Computed values

zinc-blende GaSb (space group F-43m)
functional: HSE06
calculated direct band gap: 0.86 eV
calculated Eg^SOC: 0.62 eV
measured: band gap 0.72 eV (cubic, 300 K), band gap 0.72 eV (sphalerite)

tetragonal Au1 K1 O1 (space group I4/mmm, #139)
functional: HSE06
calculated direct band gap: 3.04 eV

BaAg2GeS4 (space group I-42m)
functional: HSE06
calculated direct band gap: 2.09 eV
calculated Eg^SOC: 1.64 eV
measured: band gap 2.02 eV (powder, UV-Vis-NIR diffuse reflectance)

monoclinic Dy2 Mo1 O6 (space group C2/c, #15)
functional: HSE06
remark: 4f levels left out
calculated direct band gap: 3.59 eV

rhombohedral Bi1 O6 Y3 (space group R-3, #148)
functional: HSE06
calculated direct band gap: 3.86 eV
calculated Eg^SOC: 3.41 eV
ρ: 6.15 g cm⁻³
E_hull (compound itself excluded from the hull): 94 meV/atom

monoclinic Er1 O9 V3 (space group C2/c, #15)
functional: HSE06
remark: 4f levels left out
calculated direct band gap: 4.29 eV

orthorhombic Cd1 Hg2 S2 Se1 (space group Cmc2_1, #36)
functional: HSE06
calculated direct band gap: 0.80 eV
calculated Eg^SOC: 0.76 eV

zinc-blende Ge0.5Si0.5
functional: HSE06
calculated direct band gap: 2.62 eV
calculated Eg^SOC: 1.02 eV
measured: Ge0.5Si0.5 (alloy, amorphous): optical gap 1.45 eV (film, hydrogenated a-Si,Ge:H, about 50 at.% Ge, glow discharge, Tauc plot)